Computed values

CuAl3As2Se2 (P-4m2); r2SCAN meta-GGA (remark: without LO-TO splitting); highest zone-center phonon frequency: 404 cm⁻¹
CdBe2S2Se (Imm2, orthorhombic); HSE06 hybrid DFT; calculated smallest direct gap: 2.665 eV
Sb3AlN3P (P3m1); HSE06 hybrid DFT; calculated smallest direct gap: 0.684 eV
BaMgGa3 (F222); HSE06 hybrid DFT; density of states within about 0.4 eV of the Fermi level: 0.301 states/eV per atom
SnCSi (Imm2, orthorhombic), under biaxial strain of +2.4% in the (001) plane, other dimensions fixed; r2SCAN+SOC; density of states within about 0.2 eV of the Fermi level: 0.159 states/eV per atom; energy relative to the unstrained cell: 14.86 meV/atom; mean in-plane stress, positive in tension: 5.495 GPa
8H-SiC, ε_biax = -0.5% in the (0001) plane; GFN1-xTB (tight binding); volume: 11.2 Å³ per atom [lab value: unstrained SiC (8-layer polytype, P63mc): volume 10.34 Å³/atom (diffraction)]
GdNbO4 (I41/amd, tetragonal); PBEsol+SOC; net magnetic moment: 1.16 μB per atom
hexagonal GeSb4Te7 (P-3m1, trigonal), +1.5% uniaxial strain parallel to [11-20]; DFT-LDA; lowest optical phonon at the zone centre (negative if imaginary): 19.90 cm⁻¹
Ca2AuAg (P4/mmm, tetragonal); MACE-MPA-0 (machine-learned potential); bulk modulus: 38 GPa
YCo2Ni2Sn (Cmmm); PET-OMat-S (machine-learned potential); formation energy: -0.23 eV per atom
SrAg5 (P6/mmm, hexagonal), ε_biax = -3% in the (11-20) plane; r2SCAN meta-GGA; lowest optical phonon at the zone centre (negative if imaginary): 53.01 cm⁻¹
BaMg4Sn2Si (P4/mmm, tetragonal); SCAN+rVV10; calculated band gap: 0.00 eV
D019 Fe3Ga, ε_biax = -1.6% in the (10-10) plane; HSE06 hybrid DFT (remark: doubtful); energy relative to the unstrained cell: 5.102 meV/atom; mean in-plane stress, positive in tension: -3.865 GPa
CaNb2O6 (C2/m, monoclinic); vdW-DF; lowest optical phonon at the zone centre (negative if imaginary): 130.9 cm⁻¹
Y2AsN (P4/mmm), at 10 GPa; DFT (PBEsol); lowest optical phonon at the zone centre (negative if imaginary): -136.6 cm⁻¹
Bi4SOSe2Cl4 (Cm, monoclinic), +1.5% uniaxial strain parallel to [001]; PET-OMat-S+D3(BJ) (machine-learned potential) (remark: doubtful: it relaxed to a cell whose proportions differ from the given one's by over 8%; without LO-TO splitting); highest zone-center phonon frequency: 423 cm⁻¹